Simulation summary

formula; lab value; theory; cell volume per atom [Å³ per atom]
α-cristobalite silica; volume 14.40 Å³/atom (338 K, diffraction); DFT-PBEsol; 14.8